crystal  symmetry  system  method  remark  volume [Å³/atom]  measured
SiGeO4  Cc  +0.8% biaxial strain in the (001) plane  PET-OMat-S (machine-learned potential)  -  16  -
Ti2RuRh  Fm-3m  -  SCAN  -  14  -
In2BiSbS6  Pmn21  -  SOGGA  -  23  -
SrPtAs  I41md  -  PBEsol  -  23  -
BaAuGaGe2  I-4m2  -  PBEsol  -  22  -
Al2PSb  Pmc21  +2.4% uniaxial strain along [001]  LDA  -  24  -
CuInGeTe3Se  P1  -  PET-OMAD-S (machine-learned potential)  -  28  -
MnP-type NiSi  Pnma  +2% uniaxial strain along [100]  r²SCAN+rVV10  -  12  unstrained NiSi (Pnma): volume = 12.10 Å³/atom (diffraction)
Ca3SnTe4  I-42m  -  B1WC  -  43  -
W3MoS3Se5  P3m1  -1% biaxial strain in the (0001) plane  GFN1-xTB (tight binding)  doubtful: it relaxed to a cell whose proportions differ from the given one's by over 8%  18  -
BaNi3  R-3m  -  PBEsol+U  -  19  -
Si4C3Ge  Pmm2  at 12 GPa  SevenNet-0 (machine-learned potential)  -  12  -
PrAlO3  R-3c  -  PBEsol  -  10  volume = 10.78 Å³/atom (diffraction)
Pb4STe3  C2/m  -  PBEsol  -  31  -
Mg2ZnO3  Cmc21  -  BEEF-vdW  -  12  -
Ti3Ga  Pmmn  -  PET-OMAD-S (machine-learned potential)  -  16  Ti3Ga (P63/mmc): volume = 16.54 Å³/atom (diffraction)
gamma′-trinickel aluminide  -  +3.6% biaxial strain in the (110) plane  SOGGA  -  11  -
MgScRu  P-62m  -  optB86b-vdW  -  18  -
Ac4Se3SCl4  P-43m  -  PBEsol  -  30  -
Mg2HgZn2Te5  R3m  at 2 GPa  r²SCAN+SOC  -  31  -
Cs2Sb2STe2Se  P1  -  r2SCAN  -  43  -
YInO2S  P4mm  -  PET-OMAD-S (machine-learned potential)  -  17  -
Cs2Rb2OIBr  I4mm  -  MACE-MPA-0 (machine-learned potential)  -  43  -
Fr2Na6Te3Se  Fmm2  -  r2SCAN  -  38  -